Simulation summary

Crystal  Space group  Case  experiment  Theory  Remark  Result
NbP  I41md  +1.5% biaxial strain in the (110) plane  unstrained NbP (non-centrosymmetric tetragonal, I41md): band gap = 0 eV (metallic, no gap)  r²SCAN0  -  computed band gap 0.00 eV
Fe3WSr4O12  P4/mmm, no. 123  -  -  DFT (PBEsol)  -  density 6.371 g/cm³; mean distance to the nearest neighbour 2.067 Å; lattice constant a 5.485 Å; lattice constant c 7.743 Å; mean distance from the W site to its 6 nearest neighbours 1.905 Å
Sr2MgTeO6  C2/m  -  -  DFT (PBE)  doubtful: it includes the strain energy of another functional's geometry  formation energy -2.30 eV/atom
β-nickel monoaluminide  -  under biaxial strain of -1.5% in the (001) plane  unstrained NiAl (CsCl structure, Pm-3m): band gap = 0 eV (metallic, no gap)  DFT (PBEsol)  -  computed band gap 0.00 eV
arsenious sulfide  P-1, no. 2  -0.75% strain applied along the [100] axis  unstrained As2S3 (amorphous): optical gap = 2.32 eV (300 K, liquid quenched)  HSE06@PBE  -  computed band gap 2.40 eV
CdKCsSe2  P-4m2, no. 115  -  -  DFT-LDA  -  elastic Debye temperature 150.2 K
SnHfSr2O6  I4/m, no. 87  +2% strain applied along the [110] axis  -  HSE06@PBE  -  computed smallest direct gap 6.216 eV
cubic vanadium(IV) carbide  -  -  Poisson's ratio = 0.22 (298 K)  optB86b-vdW  -  elastic constant C44 193.9 GPa; Poisson's ratio (Hill average) 0.216; longitudinal speed of sound in a polycrystal 10.20 km/s; transverse speed of sound in a polycrystal 6.138 km/s; elastic Debye temperature 975.8 K